Simulation summary

Nb2Sn2S7Se in P3m1, at 1 gigapascals by rVV10 → mean atomic volume 22 Å3/atom
InSb3S2Te4 in Pm, +1% biaxial strain in the (001) plane by r2SCAN+D3(BJ) → mean atomic volume 30 Å3/atom
InGaZnO4 in R3m, -3% biaxial strain in the (11-20) plane by DFT-PBEsol → mean atomic volume 11 Å3/atom
Ca2LaPt2PdGa3 in Amm2, at 3 GPa by SCAN+rVV10 → mean atomic volume 19 Å3/atom
Cd2Pb in Fm-3m by vdW-DF-cx → mean atomic volume 29 Å3/atom
VTe in Cmcm, +1% biaxial strain in the (001) plane by MACE-MPA-0+D3(BJ) (machine-learned potential) → mean atomic volume 20 Å3/atom; vs experiment: unstrained VTe (P63/mmc): volume 20.61 Å³/atom (diffraction)
Pt8Al in I4/mmm by DFT-PBEsol → mean atomic volume 15 Å3/atom
NiAl4 in I4/m, (001) in-plane biaxial strain of -1.2% by DFT-PBEsol → mean atomic volume 14 Å3/atom
HfAg4Zn in F-43m by DFT (r2SCAN) → mean atomic volume 18 Å3/atom
B8 BaO by rigid-ion Morse (force field) → mean atomic volume 21 Å3/atom
Y2Pt4ZnGa3 in P-4m2, under uniaxial strain of -2.4% in the [110] direction by DFT (r2SCAN) → mean atomic volume 18 Å3/atom
cubic BaSnO3 in Pm-3m, at 2 GPa by PET-OMAD-S (machine-learned potential) → mean atomic volume 14 Å3/atom; vs experiment: BaSnO3 (Pm-3m) at ambient pressure: volume 13.87 Å³/atom (diffraction)
CaPdP in P63/mmc by TM → mean atomic volume 20 Å3/atom
alpha-SrSiO3 in C2/c, -1% biaxial strain in the (010) plane by DFT (r2SCAN) → mean atomic volume 15 Å3/atom; vs experiment: unstrained SrSiO3 (C2/c): volume 14.92 Å³/atom (293 K, diffraction)
BaSrCrNbO6 in F-43m, treated as non-magnetic by DFT-PBEsol → mean atomic volume 12 Å3/atom
C18H12N4 in P-1, (001) in-plane biaxial strain of +1.5% by HSE06+D3 → mean atomic volume 11 Å3/atom; vs experiment: unstrained C18H12N4 (P-1): volume 11.19 Å³/atom (295 K, diffraction)
Cd4Zn2S3Te3 in Cm by DFT (r2SCAN) → mean atomic volume 28 Å3/atom
Ti4NiAg in P4/mmm, (110) in-plane biaxial strain of +2% by DFT-PBEsol → mean atomic volume 16 Å3/atom
Ga4NAs3 in Cm by DFT (LDA) → mean atomic volume 19 Å3/atom
SiC in P-4m2 by optB88-vdW → mean atomic volume 11 Å3/atom; vs experiment: SiC (R3m): volume 10.33 Å³/atom (diffraction)
BaBF5 in Pmn21, +1% biaxial strain in the (001) plane by DFT (r2SCAN) → mean atomic volume 14 Å3/atom
KSeO2F in P21/m by SevenNet-0 (machine-learned potential) → mean atomic volume 20 Å3/atom
W2Ru3Ni in Cm, (100) in-plane biaxial strain of +1.2% by optPBE-vdW → mean atomic volume 15 Å3/atom
SrRu2O6 in P63/mcm by DFT (LDA) → mean atomic volume 13 Å3/atom